First-principles data

## ZrAu2CuZn2 (C2/m)
AM05 results
cell volume per atom: 16 Å³/atom

## BaAgSnSb (Cmcm)
MACE-MPA-0 (machine-learned potential) results
cell volume per atom: 31 Å³/atom

## r-BN (R3m)
GFN1-xTB (tight binding) results
cell volume per atom: 9 Å³/atom
measured: BN (F-43m): volume = 5.91 Å³/atom (diffraction)

## NaCaAs (F-43m)
DFT-LDA results
cell volume per atom: 26 Å³/atom

## CaLaRhNi (Amm2)
r2SCAN meta-GGA results
cell volume per atom: 23 Å³/atom

## TaSi2C3 (P6_3mc)
r2SCAN meta-GGA results
cell volume per atom: 12 Å³/atom

## KLi2Cu3P2 (R-3m)
r2SCAN+rVV10 results
cell volume per atom: 17 Å³/atom

## La2W4SiGe3C2 (I4mm)
PET-MAD-S 1.6 (machine-learned potential) results
cell volume per atom: 17 Å³/atom

## Pb2Mg2S3Se (Pmm2)
AM05 results
cell volume per atom: 29 Å³/atom

## Mg3SrO4 (Cmmm)
optPBE-vdW results
cell volume per atom: 12 Å³/atom

## Ba3Au2Cd2As4 (P-3m1)
MACE-MPA-0 (machine-learned potential) results
cell volume per atom: 28 Å³/atom

## Pb3Zn3Te5Se (Cm)
DFT-LDA results
cell volume per atom: 31 Å³/atom